monoclinic Sb4S3Te3 [Cm]
functional: HSE06@PBE
remark: doubtful: the gap is so narrow that the bands may be crossed or inverted
theoretical bandgap: 0.1 eV

trigonal Hf2ZrCN2 [P-3m1]
functional: DFT-r2SCAN
a-axis length: 3.238 Å
unit-cell parameter c: 7.933 Å

sulvanite Cu3NbSe4 [P-43m], Mo substituting for Nb, 1 in 4
functional: DFT-r2SCAN
substitution energy: 2.1 eV

monoclinic Ga2AsI [Cm], isolated sheet, 1 layer
functional: rVV10
remark: doubtful: the gap is so narrow that the bands may be crossed or inverted
theoretical minimum direct band gap: 0.605 eV

trigonal intermetallic NbWMo [P3m1], lead replacing niobium (Pb(Nb)), 1 in 9
functional: DFT-r2SCAN
substitution energy: 2.7 eV

Ti2CSi [P21/m], (100) surface, 4.7 Å film
functional: AM05
remark: doubtful: it includes the strain energy of another functional's geometry
specific surface energy: 1.6 J m-2

GeAlAsSe [P4/mmm], (110) surface, 10.9 Å film
functional: DFT-PBE
work function: 4.3 eV

monoclinic Hf3S5Se [Cm], isolated sheet, 2 layers
functional: vdW-DF-cx
theoretical minimum direct band gap: 1.009 eV
expt.: bulk Hf3S5Se (alloy, P-3m1): band gap 1.73 eV (300 K, optical absorption edge)

rhombohedral AsP [R3m], (11-20) surface plane, 5.4 Å film
functional: DFT-PBE
IP: 5.0 eV

Sb4P3I3, isolated sheet
functional: DFT-PBEsol
remark: doubtful
electron affinity (EA): 4.5 eV

hexagonal MoN (molybdenum mononitride) [P63/mmc]
functional: DFT-PBEsol
DOS within ~0.4 eV of EF: 0.406 states/eV per atom

monoclinic GaAl3SbAs3 [Pm]
functional: PET-MAD-S 1.6 (machine-learned potential)
B0: 63 GPa